Simulation summary

Cd3SnS3Se (space group #123), lattice parameters set to Cd3ZnS3Se values by MS2 -> calculated VBM–CBM gap 0.00 eV
Y3Au4As4 (space group #71) by vdW-DF3-opt2 -> calculated VBM–CBM gap 0.00 eV
Zn4MnSe4Te (space group #82) by LDA -> calculated VBM–CBM gap 0.73 eV
cadmium silicon arsenide (space group #8) by PBEsol -> calculated VBM–CBM gap 0.00 eV; vs experiment: CdSiAs2 (I-42d): band gap = 1.55 eV
NiAs-type BaO (space group P63/mmc) by HLE16 -> calculated VBM–CBM gap 3.78 eV; vs experiment: BaO (phase not stated): band gap = 3.8 eV (123 to 303 K)
PN2F5 (space group #71) by rev-vdW-DF2 -> calculated VBM–CBM gap 6.14 eV
SnPt2SSe5 (space group #156) by r2SCAN+rVV10 (remark: doubtful) -> calculated VBM–CBM gap 0.28 eV
Sc5P4S (space group I4/mmm), at 6 GPa by HSE06 -> calculated VBM–CBM gap 0.00 eV
WHfS2Te2 (space group #164), (0001) in-plane biaxial strain of -1.5%, no out-of-plane cell relaxation by r2SCAN+D3(BJ) -> calculated VBM–CBM gap 0.00 eV
W4Mn3 (space group #166) by r2SCAN (remark: doubtful) -> calculated VBM–CBM gap 0.00 eV
ecandrewsite (zinc metatitanate), -1% [0001] uniaxial strain by DD-RSH-CAM -> calculated VBM–CBM gap 5.99 eV; vs experiment: unstrained ZnTiO3 (R-3): band gap = 3.1 eV
InTe (space group Fm-3m), +2.4% uniaxial strain along [111] by HSE06 -> calculated VBM–CBM gap 0.00 eV; vs experiment: unstrained InTe (I4/mcm): band gap = 0.22 eV (polycrystal, optical absorption)
MgMnTeO6 (space group #149) by HSE06 (remark: not the ground state) -> calculated VBM–CBM gap 3.75 eV
Li12As2BiP (space group Imm2) by HSE06 -> calculated VBM–CBM gap 0.86 eV
hexagonal perovskite barium nickelate, ε_biax = +1% in the (0001) plane by HSE06 -> calculated VBM–CBM gap 3.22 eV
CrCo3 (space group I4/mmm), +0.5% biaxial strain in the (001) plane by PBEsol (remark: doubtful) -> calculated VBM–CBM gap 0.00 eV
ZrO2 (space group P42/nmc), +0.75% shear strain between [001] and [110] by HSEsol -> calculated VBM–CBM gap 5.66 eV; vs experiment: unstrained ZrO2 (tetragonal, P42/nmc): band gap = 5.8 eV
ordered BaAl0.5Ga0.5SnH (space group #156) by PBE0 -> calculated VBM–CBM gap 1.63 eV
Rb2LiCdF6 (space group #225), ε_biax = +0.5% in the (001) plane by r2SCAN -> calculated VBM–CBM gap 0.00 eV
α-cobalt (space group #194), -0.8% [1-100] uniaxial strain by HISS -> calculated VBM–CBM gap 0.00 eV; vs experiment: unstrained Co (P63/mmc): band gap = 0 eV (a metal, no gap)
tungsten dioxide (space group #60), lattice parameters set to SnO2 values by HSE06 -> calculated VBM–CBM gap 0.00 eV
La3TaSe7 (space group Cmcm) by HSE06 -> calculated VBM–CBM gap 1.39 eV
ordered Zr1.5Ti1.5Sn (space group #187) by PBEsol+DMFT -> calculated VBM–CBM gap 0.00 eV
Sc2InN (space group #166), +1% [0001] uniaxial strain by AM05 -> calculated VBM–CBM gap 0.00 eV